Pt4Co (space group #139), +1.6% equibiaxial strain in (001) by DFT-LDA => calculated energy gap 0.00 eV
Pd9CoMn2 (space group #123) by PBEsol+DMFT => calculated energy gap 0.00 eV
GeTe5 (space group #63) by rVV10 => calculated energy gap 0.00 eV
Ni3Mn2CoFe6 (space group #99) by PBEsol+DMFT => calculated energy gap 0.00 eV
CrB-type tantalum monoboride, +1% equibiaxial strain in (001) by hybrid DFT (HSE06) => calculated energy gap 0.00 eV; vs experiment: unstrained TaB (Cmcm): band gap 0 eV (a metal, no gap)
Pt7Rh (space group #225), lattice fixed to that of RhLi7 by DFT (r2SCAN) => calculated energy gap 0.00 eV
γ-Si3N4 (space group Fd-3m), +3% biaxial strain in the (111) plane, other dimensions held by TM => calculated energy gap 2.79 eV; vs experiment: unstrained Si3N4 (cubic spinel, Fd-3m): band gap 4.8 eV (powder, soft X-ray absorption and emission spectroscopy)
VMoZrN3 (space group #44) by AM05 => calculated energy gap 0.00 eV
BaMgAg2Al (space group I-4m2) by MN15-L => calculated energy gap 0.00 eV
SrSnSb2O8 (space group C2/m) by SOGGA11-X => calculated energy gap 5.33 eV
aluminum selenide (space group #33) by DD-r2SCANH => calculated energy gap 2.15 eV; vs experiment: Al2Se3 (α): band gap 3.1 eV
AlRe5 (space group #65) by hybrid DFT (HSE06) => calculated energy gap 0.00 eV